DFT results

- orthorhombic ZnP2 (Pna2_1, No. 33), at 5 GPa: HSE06 theoretical E_gap 2.18 eV [experiment: ZnP2 (black modification (type 2)) at ambient pressure: band gap 1.6 eV (single crystal, 2 K, from C exciton series, E parallel to c)]
- orthorhombic Cd3Zn2Se2Te3 (Imm2, No. 44): PBEsol ΔHf -0.45 eV atom⁻¹
- tetragonal LuPt2Ni (P4/mmm, No. 123): r2SCAN magnetic moment per atom 0.13 μB/atom
- orthorhombic MgHg2Zn2Se5 (C222_1, No. 20): r2SCAN hole eff. mass (directional harmonic avg.) 0.233 m_0
- La2Cu2Mg (Immm): r2SCAN cell volume per atom 24.0 Å³/atom [experiment: La2Cu2Mg (P4/mbm): volume 24.86 Å³/atom (diffraction)]
- C2H2N6O4 (P21/c), at 2 GPa: LDA (remark: doubtful) hole eff. mass (directional harmonic avg.) 5.689 m_0
- orthorhombic EuI2 (Pnma, No. 62): CHGNet 0.3.0 (machine-learned potential) Hill shear modulus 4.32 GPa, isotropic Young's modulus in the Voigt–Reuss–Hill (VRH) scheme 11.73 GPa, Poisson's ratio (Voigt–Reuss–Hill average) 0.356, vL (polycrystal) 1.940 km s⁻¹, transverse acoustic velocity vT in polycrystalline form 0.916 km s⁻¹, Debye temperature ΘD from the average sound velocity 87.21 K
- rhombohedral SrBi2HfO6 (R3, No. 146): PBEsol cell volume per atom 15.4 Å³/atom
- cubic Co3RuAl4 (Im-3m, No. 229): RPA@PBEsol (remark: doubtful: it includes the strain energy of another functional's geometry) ΔHf -0.55 eV atom⁻¹
- orthorhombic ErRu2GaC (Cmcm, No. 63): PBEsol cell volume per atom 15.3 Å³/atom
- cubic Ir7Ni (Fm-3m, No. 225), -1.5% uniaxial strain along [110]: PBEsol magnetic moment per atom 0.25 μB/atom
- Ca3Ag2Sn2As4 (P-3m1): r2SCAN+rVV10 cell volume per atom 25.2 Å³/atom
- cubic BaSrAgP (F-43m, No. 216): PBEsol Hill shear modulus 24.74 GPa, isotropic Young's modulus in the Voigt–Reuss–Hill (VRH) scheme 61.94 GPa, c11 83.33 GPa, c12 20.69 GPa, c44 21.12 GPa, median photon energy hν for optical transitions 0.977 eV
- tetragonal WNi8 (I4/mmm, No. 139): MACE-MPA-0 (machine-learned potential) c44 127.8 GPa, Poisson's ratio (Voigt–Reuss–Hill average) 0.304, vL (polycrystal) 5.645 km s⁻¹, transverse acoustic velocity vT in polycrystalline form 2.993 km s⁻¹, Debye temperature ΘD from the average sound velocity 442.8 K
- CsIBr6 (P-1): RS-DDH theoretical min. direct gap 3.415 eV
- Nb2Pd (P4/nmm): r2SCAN ΔHf -0.24 eV atom⁻¹
- Ru2Pt2PdMn2Ni (C2/m), on the lattice of Fe2Pt2PdMn2Ni: PBEsol bulk modulus B 262 GPa
- trigonal La9Ni2Sn3 (P-3m1, No. 164): PBEsol cell volume per atom 29.3 Å³/atom
- monoclinic Ag3Cd2AsO6 (C2/m, No. 12): r2SCAN+D3(BJ) ΔHf -0.93 eV atom⁻¹
- monoclinic In4AlAs5 (Cm, No. 8), -1.5% biaxial strain in the (100) plane: HSE06 cell volume per atom 26.7 Å³/atom
- orthorhombic Hg2Cd2STe3 (Pmmm, No. 47): GAM DOS near EF (about ±0.2 eV) 0.409 states/eV per atom
- Ti2CoNiGe2 (Pmc21): r2SCAN Debye temperature ΘD from the average sound velocity 486.3 K
- triclinic C14H14PtO16 (P-1, No. 2): DD-r2SCANH theoretical min. direct gap 4.478 eV
- orthorhombic WAlO4 (Cmmm, No. 65), -0.75% uniaxial strain along [010]: r2SCAN-L theoretical E_gap 0.00 eV